DFT-HSE06 run on BiLiCs2I6 (space group Fm-3m, no. 225) finished: calculated smallest direct gap = 3.133 eV
DFT-HSE06 run on SrZnOTe (space group P63mc) finished: calculated smallest direct gap = 2.974 eV
DFT-PBEsol run on HfLa2CaO6 (space group P-6m2, no. 187) finished: calculated smallest direct gap = 0.370 eV
DD-r2SCANH run on KFr3Br4 (space group Cmmm, no. 65), uniaxially strained by +3% along [010], zero transverse strain finished: calculated smallest direct gap = 6.711 eV
DFT-HSE06 run on In4Ag4Se5S3 (space group P1, no. 1), under biaxial strain of +1% in the (001) plane finished: calculated smallest direct gap = 1.325 eV, energy relative to the unstrained cell = 1.156 meV/atom, mean in-plane stress, positive in tension = 0.710 GPa
r2SCAN+D3(BJ) run on TiSnPtS6 (space group R3), -1% biaxial strain in the (0001) plane finished: calculated smallest direct gap = 1.136 eV
DFT-HSE06 run on ordered RuAs1.5P0.5 (space group Pm, no. 6) finished: calculated smallest direct gap = 1.589 eV
GW (G₀W₀@r2SCAN) run on CdI2 (space group R-3m, no. 166) finished: calculated smallest direct gap = 3.764 eV [experiment: CdI2 (P63mc): smallest direct gap 3.8 eV (at an unstated temperature, by optical reflectivity, on a single crystal)]
DFT-HSE06 run on Ga4As3Bi (space group P-43m, no. 215) finished: calculated smallest direct gap = 0.317 eV
HSE06+D3 run on InSH (space group Pm, no. 6), +1% [001] uniaxial strain finished: calculated smallest direct gap = 2.562 eV, hole mass (harmonic mean over directions) = 2.675 m_e, energy relative to the unstrained cell = 0.344 meV/atom, uniaxial stress, positive in tension = 0.576 GPa
DFT (LDA) run on beta-PbO (space group Pbcm), +1.2% biaxial strain in the (100) plane finished: calculated smallest direct gap = 2.209 eV [experiment: unstrained PbO (P4/nmm): smallest direct gap 2.84 eV (300 K, optical absorption)]
r2SCAN+D3(BJ) run on BiSb3P4Se4 (space group P1, no. 1) finished: calculated smallest direct gap = 1.131 eV
DFT-HSE06 run on InTlF6 (space group R-3) finished: calculated smallest direct gap = 4.573 eV
DFT (LDA) run on SiZrTi2O8 (space group P422, no. 89) finished: calculated smallest direct gap = 0.996 eV
OFR2 run on InSbSSe2 (space group P3m1, no. 156), +1% [11-20] uniaxial strain finished: calculated smallest direct gap = 0.558 eV
DFT-HSE06 run on PbCd3S2Te2 (space group R3m, no. 160) finished: calculated smallest direct gap = 1.093 eV, hole mass (harmonic mean over directions) = 0.357 m_e
DFT-HSE06 run on CdPb2SnS4 (space group C2/m), on the lattice of MgPb2SnS4 finished: calculated smallest direct gap = 0.967 eV
DFT-HSE06 run on Ag6AsPO8 (space group R3), -4.5% biaxial strain in the (10-10) plane, other dimensions held finished: calculated smallest direct gap = 1.661 eV
HSE06+D3 run on C6Al2Cl10N2S4 (space group P-1, no. 2), uniaxially strained by +2% along [001], zero transverse strain finished: calculated smallest direct gap = 1.525 eV
DFT-HSE06 run on Ga4SnS7 (space group Pc, no. 7), under biaxial strain of -2% in the (001) plane finished: calculated smallest direct gap = 3.649 eV [experiment: unstrained Ga4SnS7 (Pc): band gap 3.1 eV]
DFT-PBEsol run on Al2LuLaO6 (space group P4/mmm, no. 123), under 3 GPa finished: calculated smallest direct gap = 3.620 eV
vdW-DF2 run on TaSr2NO3 (space group Immm, no. 71) finished: calculated smallest direct gap = 0.750 eV
DFT-HSE06 run on ZnGaAsS (space group R3m), +1.6% biaxial strain in the (0001) plane finished: calculated smallest direct gap = 1.772 eV, energy relative to the unstrained cell = 5.399 meV/atom, mean in-plane stress, positive in tension = 2.440 GPa
DD-r2SCANH run on C14H14Cl2N2O4Pt (space group C2/c, no. 15), under 4.5 GPa finished: calculated smallest direct gap = 4.684 eV